Computed values

Calculations on cubic TiZrBa₂O₆ (space group Fm3̄m) ([111] axis strained uniaxially by -0.75%) with optB88-vdW yield a volume of 14.0 Å³ per atom.
Calculations on trigonal Zn₃Hg₃Cd₂S₈ (space group P3m1) with optPBE-vdW yield a volume of 24.4 Å³ per atom.
Calculations on BaCa3Se4 (space group P4/mmm) (at 8 GPa) with AM05 yield a volume of 25.2 Å³ per atom.
With HSE06 hybrid DFT, we obtain for tetragonal Ga₂YLa (space group P4/mmm) a volume of 24.7 Å³ per atom.
With BEEF-vdW, we obtain for antiperovskite PtCr₃N (remark: not the ground state; doubtful) a volume of 11.3 Å³ per atom.
With mBEEF, we obtain for RbK2Br3 (space group P-3m1) a volume of 38.6 Å³ per atom.
Calculations on orthorhombic NiHf₃N (space group Cmcm) with PET-OMat-S (machine-learned potential) yield a volume of 15.7 Å³ per atom.
Calculations on chalcopyrite CdGeP₂ with DFT-LDA yield a volume of 21.6 Å³ per atom. Experimentally, CdGeP2 (I-42d) has a volume of 22.15 Å³/atom (diffraction).
Calculations on Al2SbAs (space group P-4m2) (2 + 2 superlattice) with r2SCAN meta-GGA yield a volume of 26.0 Å³ per atom.
With MS-B86bl, we obtain for trigonal GaBiAg₂O₄ (space group P3̄m1) a volume of 15.1 Å³ per atom.
With PET-OMat-S (machine-learned potential), we obtain for FeTaO4 (space group I-4m2) (-3.6% biaxial strain in the (001) plane) a volume of 12.6 Å³ per atom.
Calculations on Mg2NiN2 (space group C2/m) with PET-MAD-S 1.6 (machine-learned potential) yield a volume of 11.8 Å³ per atom.
Calculations on tetragonal BiZn₂Sr₂SbF₂ (space group P4mm) with BLYP yield a volume of 24.4 Å³ per atom.
Calculations on tetragonal InTi₂Hf (space group P4/mmm) with DFT-LDA yield a volume of 17.9 Å³ per atom.
Calculations on trigonal ordered Si₀.₅Ge₀.₂₅Sn₀.₂₅ (space group P3m1) (at 1.5 GPa) with optB88-vdW yield a volume of 24.1 Å³ per atom.
With r2SCAN meta-GGA, we obtain for rhombohedral CdPb₄STe₄ (space group R3̄m) (at 4 GPa) a volume of 29.5 Å³ per atom.
With vdW-DF2, we obtain for hexagonal ZrSiC₂ (space group P6₃mc) (-0.75% biaxial strain parallel to (0001)) a volume of 14.0 Å³ per atom.
With DFT (PBEsol), we obtain for tetragonal CuTiZr₄ (space group P4/mmm) a volume of 19.5 Å³ per atom.
Calculations on monoclinic ordered Zr₀.₅Ti₀.₅Te₂ (space group P2/m) with optB88-vdW yield a volume of 29.1 Å³ per atom.
With optB88-vdW, we obtain for monoclinic AlCuSeS (space group Pm) a volume of 24.8 Å³ per atom.
Calculations on orthorhombic Au₃Ru (space group Cmmm) with BEEF-vdW yield a volume of 17.4 Å³ per atom.
With PBEsol+D3, we obtain for rhombohedral SiNH₆F (space group R3m) a volume of 9.5 Å³ per atom.
With HSE06 hybrid DFT, we obtain for orthorhombic Si₄C₃Ge (space group Pmm2) (+1% biaxial strain parallel to (001)) a volume of 12.5 Å³ per atom.
Calculations on orthorhombic SnZr₅ (space group Cmmm) with DFT-LDA yield a volume of 21.3 Å³ per atom.